First-principles data

MnP-type iron(III) phosphide, (010) in-plane biaxial strain of +1%
functional: SevenNet-l3i5 (machine-learned potential)
volume: 11.3 Å³ per atom
expt.: unstrained FeP (Pnma): volume = 11.80 Å³/atom (diffraction)

monoclinic NbSi₄W in C2/m, -1.5% uniaxial strain parallel to [010]
functional: GGA-PBE
volume: 14.1 Å³ per atom

Ba2FeNbO6 in P4/mmm, P4/mmm order with 67% unlike pairs
functional: SevenNet-l3i5 (machine-learned potential)
volume: 14.0 Å³ per atom

cubic CdHg₃Se₄ in P4̄3m, (001) in-plane biaxial strain of -1%
functional: LDA
volume: 27.9 Å³ per atom

Sn2OF2 in C2/m, -0.75% uniaxial strain along [001]
functional: rev-vdW-DF2
volume: 18.6 Å³ per atom
expt.: unstrained Sn2OF2 (C2/m): volume = 18.87 Å³/atom (diffraction)

orthorhombic HfSi₈Ti₃ in C222
functional: PET-MAD-S 1.6 (machine-learned potential)
volume: 14.5 Å³ per atom

GeBiInTe4 in I-4m2, at 8 GPa
functional: GGA-PBE
volume: 28.3 Å³ per atom

tetragonal perovskite LaLiO₆Ti₂
functional: GGA-PBEsol
volume: 11.5 Å³ per atom

tetragonal AgZr₂ in I4/mmm, +2% uniaxial strain parallel to [100]
functional: MACE-MPA-0 (machine-learned potential)
volume: 21.6 Å³ per atom
expt.: unstrained AgZr2 (I4/mmm): volume = 21.08 Å³/atom (diffraction)

cubic GaP₄Y₃ in Pm3̄m
functional: GGA-PBEsol
volume: 21.3 Å³ per atom

trigonal germanium(IV) selenide in P3̄m1
functional: rev-vdW-DF2
volume: 22.9 Å³ per atom

cubic CoF₆K₂Ni in Fm3̄m
functional: PBE+U
volume: 13.7 Å³ per atom